Calculated properties

We ran B3LYP on α-GeS (on the r2SCAN+rVV10 structure) and found that its calculated smallest direct band-gap energy Eg,dir is 2.24 eV. In experiments on GeS (Pnma), the smallest direct gap is 1.6 eV (single crystal, room-temperature absorption). We ran DFT-PBE on defect chalcopyrite CdIn2Te4 and found that its calculated smallest direct band-gap energy Eg,dir is 0.85 eV. Experiment gives CdIn2Te4 (I-4) a smallest direct gap of 1.25 eV (293 K, unpolarized, optical absorption). When rhombohedral Na3Sn2ClF6 [R-3c] (on the r2SCAN structure) is calculated with evGW0, the calculated smallest direct band-gap energy Eg,dir is 6.29 eV. When dolerophanite (Cu2O(SO4)) is calculated with r2SCAN+rVV10, the calculated smallest direct band-gap energy Eg,dir is 1.12 eV. When marcasite-type RuSb2 [Pnnm] is calculated with B3LYP, the calculated smallest direct band-gap energy Eg,dir is 1.30 eV. In the lab, RuSb2 (Pnnm) shows a smallest direct gap of 0.79 eV (orthorhombic marcasite-type, single crystal, along c, infrared reflectivity). We ran AM05 on perite PbBiO2Cl and found that its calculated smallest direct band-gap energy Eg,dir is 2.13 eV. In the lab, it shows an optical gap of 2.45 eV (at an unstated temperature, by diffuse reflectance, on a powder). We ran HSEsol on BaMn2P2 [I4/mmm] and found that its calculated smallest direct band-gap energy Eg,dir is 1.22 eV. We ran an optimally tuned hybrid on Sm4GaSbS9 [Aea2] (on the r2SCAN structure) (remark: 4f levels left out) and found that its calculated smallest direct band-gap energy Eg,dir is 3.47 eV. In experiments on it, the band gap is 2.23 eV (orthorhombic). We ran vdW-DF-cx on α-TeO2 and found that its calculated smallest direct band-gap energy Eg,dir is 2.97 eV. When it is measured, the smallest direct gap is 3.79 eV (alpha-TeO2 (paratellurite), powder, diffuse reflectance spectroscopy). When BaMnF4 [Cmc21] is calculated with PBE0, the calculated smallest direct band-gap energy Eg,dir is 6.01 eV. We ran PBE0 on alpha-Cs3Sb2Cl9 [P321] (on the r2SCAN+rVV10 structure) and found that its calculated smallest direct band-gap energy Eg,dir is 3.66 eV. Measurements on Cs3Sb2Cl9 (orthorhombic beta phase, Pnma) find an optical gap of 2.98 eV (UV-vis diffuse reflectance). We ran DD-r2SCANH with spin-orbit coupling on monoclinic Na2In2GeSe6 [Cc] (on the r2SCAN+rVV10 structure) and found that its calculated smallest direct band-gap energy Eg,dir is 2.84 eV. Experimentally, it has a band gap of 2.47 eV (powder, UV-vis-NIR diffuse reflectance).